Calculated properties

Al$_{3}$NO$_{3}$ [R$\bar{3}$m], Si$_\text{N}$ center, 1 in 4; DFT-PBEsol (remark: doubtful); net spin magnetic moment per cell: 0.118 μ_B; maximum local spin moment: 0.027 μ_B
Cs2SiCl2F4 [I4/mmm]; DFT (r2SCAN); atomic volume: 22.5 A^3/atom
CoNiSi$_{4}$ [Pmmn], neutral Co$_\text{Ni}$ center, 24-atom cell, from the pure elements; SevenNet-0 (machine-learned potential); ΔE$_{f}$: -0.30 eV
TaW$_{2}$Mo$_{2}$ [Fmm2], (010) facet, 4.5 Å film; DFT-PBE; mean nearest-neighbour distance: 2.599 Å; film thickness measured between the outermost atomic centers: 2.384 Å; minimum interatomic distance: 2.514 Å
In$_{4}$SbP$_{3}$ [P$\bar{4}$3m]; PET-MAD-S 1.6 (machine-learned potential); G$_{VRH}$: 26.60 GPa; Hill-averaged Young's modulus: 69.29 GPa; highest phonon frequency at q = 0 for the cell used in the calculation: 294.9 cm-1; InP–InSb mixing energy (F$\bar{4}$3m endmembers as reference): 45.83 meV per atom; VRH Poisson's ratio: 0.303; hardness (Vickers, empirical estimate): 4.016 GPa
CdHgZnTe$_{3}$ [Imm2]; Stillinger-Weber (force field); lowest zone-centre optic mode frequency (negative when imaginary): 48.44 cm-1
Ge$_{3}$N$_{2}$O$_{3}$ [Cmcm]; hybrid DFT (HSE06); computed E$_{g}$: 3.24 eV
Bi$_{2}$Te$_{3}$ [R$\bar{3}$m], two-dimensional crystal, 1 layer; PBE+D3(BJ); mean nearest-neighbour distance: 3.093 Å; geometric thickness (center to center of the outermost atoms): 7.575 Å; lattice parameter along the a axis: 4.350 Å
InAl$_{2}$As$_{2}$Sb [Imm2]; r2SCAN+D3(BJ) (remark: doubtful: it includes the strain energy of another functional's geometry); formation energy: -0.39 eV atom⁻¹
Li$_{2}$AuP [P6$_{3}$/mmc]; DFT-PBE; lowest zone-centre optic mode frequency (negative when imaginary): 30.85 cm-1
TaSiC$_{2}$ [P3m1], (11$\bar{2}$0) facet, 8.0 Å film; MACE-MPA-0 (machine-learned potential); specific surface energy: 1.69 J/m2
Ga$_{3}$PAsSb [P3m1], (11$\bar{2}$0) facet, 4.1 Å film; DFT-PBEsol; IP: 5.19 eV
GaAlN$_{2}$ [Cm], (010) facet, 6.3 Å film; HSE06@PBE; IP: 6.77 eV
chalcopyrite CuGaSe$_{2}$ [I$\bar{4}$2d], (110) facet, 8.1 Å film; PET-OMAD-S (machine-learned potential); specific surface energy: 0.39 J/m2
rutile HfO$_{2}$, (110) facet, 13.8 Å film; DFT (r2SCAN); mean nearest-neighbour distance: 2.011 Å; film thickness measured between the outermost atomic centers: 13.11 Å; minimum interatomic distance: 1.940 Å
galena (PbS) [Fm$\bar{3}$m], (001) facet, 17.7 Å film; DFT-PBE (remark: doubtful: it includes the strain energy of another functional's geometry); specific surface energy: 0.16 J/m2
L21 FeCo$_{2}$Ge, neutral Co$_\text{Ge}$ center, 32-atom cell, from the pure elements; SCAN (remark: doubtful: it includes the strain energy of another functional's geometry); ΔE$_{f}$: 1.00 eV
rhombohedral Sb [R-3m]; DFT-PBEsol; lattice parameter along the a axis: 4.327 Å; c: 11.05 Å [experiment: a = 4.3, c = 11.24 Å (A7, hexagonal axes)]
ScInO$_{3}$ [R3c], (11$\bar{2}$0) facet, 8.1 Å film; DFT-PBEsol; specific surface energy: 1.41 J/m2
W$_{2}$MoS$_{3}$Se$_{3}$ [Cm], two-dimensional crystal, 2 layers; PBE+D3(BJ); cleaving energy: 0.59 J/m2
ilmenite CdSnO3 [R-3]; vdW-DF2; computed E$_{g}$ (direct): 1.225 eV [experiment: band gap 3.07 eV (ilmenite)]
Zr$_{4}$CN$_{3}$ [Pmmm], Se$_\text{C}$ center, 1 in 4; DFT (r2SCAN); DOS within ~0.4 eV of E$_{F}$: 0.315 states/eV per atom
Nb$_{2}$CP [P6$_{3}$/mmc], Ta$_\text{Nb}$ center, 1 in 16; rSCAN; DOS within ~0.4 eV of E$_{F}$: 0.327 states/eV per atom
Si$_{2}$CGe [Cm], neutral V$_\text{Ge}$ center (site 2 of 3), 36-atom cell, from the pure elements; PBE+D3(BJ) (remark: doubtful: it includes the strain energy of another functional's geometry); ΔE$_{f}$: 1.04 eV
Ti2InC [P63/mmc]; PET-MAD-S 1.6 (machine-learned potential); atomic volume: 15.0 A^3/atom
Sb$_{2}$Te$_{3}$ [R$\bar{3}$m], two-dimensional crystal, 2 layers; CHGNet 0.3.0+D3(BJ) (machine-learned potential); cleaving energy: 0.38 J/m2
HfTa2Si6 [C222]; PET-OMAD-S (machine-learned potential) (remark: without LO-TO splitting); highest phonon wavenumber at q = 0 (without LO–TO splitting): 385 cm-1
Sn$_{3}$GeO$_{8}$ [Cmmm], neutral H$_\text{i}$ center, 24-atom cell, from the pure elements; DFT-PBE; ΔE$_{f}$: 0.41 eV
Ti$_{2}$RuOs [Fm$\bar{3}$m]; DFT-PBE (remark: doubtful: it includes the strain energy of another functional's geometry); TiOs–TiRu mixing energy (Pm$\bar{3}$m endmembers as reference): -3.105 meV per atom
CaMg$_{3}$Te$_{8}$ [R$\bar{3}$]; PBE0@PBE; computed E$_{g}$: 2.69 eV
CdI2-type HfSe$_{2}$, two-dimensional crystal, 2 layers; DFT-PBE; computed E$_{g}$ (direct): 1.412 eV [experiment: bulk HfSe2 (1T, P-3m1): smallest direct gap 2.02 eV (reflectivity)]
MgZnO$_{2}$ [Pmc2$_{1}$]; HSEsol; computed largest energy gap near the Fermi level: 3.744 eV; computed gap between the highest occupied and lowest unoccupied levels: 3.744 eV [experiment: MgZnO2 (alloy, P63mc): band gap 4.5 eV (film)]